Simulation summary

C2Y3 in R-3m was studied in vdW-DF3-opt2 (remark: doubtful: it includes the strain energy of another functional's geometry), where its heat of formation equals -0.38 eV/atom. Within hybrid DFT (HSE06), a (100)-oriented GeScTe surface in P4/nmm (5.7 Å thick film) is found to have a theoretical band gap of 0.00 eV. The (10-10) surface of YPd2Sn in P63/mmc (11.8 Å film) was studied in mBEEF (remark: doubtful: it includes the strain energy of another functional's geometry), where its surface energy γ equals 1.45 J/m^2. a (010)-oriented AlCo2Zr2 surface in Immm (10.4 Å thick film) was studied in DFT (PBEsol), where its surface energy γ equals 2.28 J/m^2. Within EAM (force field), AuZr3 in P4/mmm (remark: doubtful: it relaxed to a cell whose proportions differ from the given one's by over 8%) is found to have a volume per atom of 22.5 Å^3/atom. Experimentally, AuZr3 (Pm-3n) has a volume of 20.64 Å³/atom (diffraction). a (10-10)-oriented Co3SiTa2 surface in P63/mmc (4.2 Å thick film) was studied in hybrid DFT (HSE06), where its N(E) within ~0.2 eV of EF equals 0.604 states/eV per atom. Within hybrid DFT (HSE06), a (010)-oriented BrMgSbSe2 surface in C2/m (7.9 Å thick film) is found to have a theoretical band gap of 2.49 eV. Within DFT (r2SCAN), aluminum on the boron site (Al_B) in BMg2 in P-3m1 (site fraction 1/18) is found to have an energy of substitution of 2.69 eV. a (010)-oriented ordered PbS0.6Te0.4 surface in R-3m (8.7 Å thick film) was studied in DFT (r2SCAN), where its valence band maximum below the vacuum level equals 4.76 eV. a (001)-oriented Sc2SeSi surface in Cmcm (5.6 Å thick film) was studied in r2SCAN+SOC (remark: doubtful: it includes the strain energy of another functional's geometry), where its surface energy γ equals 1.29 J/m^2. Within DFT (r2SCAN), the (10-11) surface of Ni3Sn2 in R-3m (17.6 Å film) is found to have a workfunction of 4.54 eV. a (110)-oriented CaLa2Zn surface in P4mm (7.7 Å thick film) was studied in DFT (r2SCAN), where its surface energy γ equals 0.68 J/m^2. ordered Cs0.5Rb0.5SrSb in P4mm was studied in DFT (r2SCAN), where its electron effective mass m* equals 0.25 m_e. A neutral antimony-on-zirconium antisite (Sb_Zr) in ordered Hf0.5Zr0.5Sb0.5As0.5 in P-6m2 (relative to the pure elements, supercell of 32 atoms) was studied in PET-MAD-S 1.6 (machine-learned potential), where its formation energy E_f equals 3.85 eV. YbZnSn in P63mc was studied in DFT (PBEsol) (remark: doubtful), where its N(E) within ~0.2 eV of EF equals 2.052 states/eV per atom. The (100) surface of Zr3GaO in Cmcm (6.9 Å film) was studied in DFT (r2SCAN), where its N(E) within ~0.2 eV of EF equals 0.717 states/eV per atom.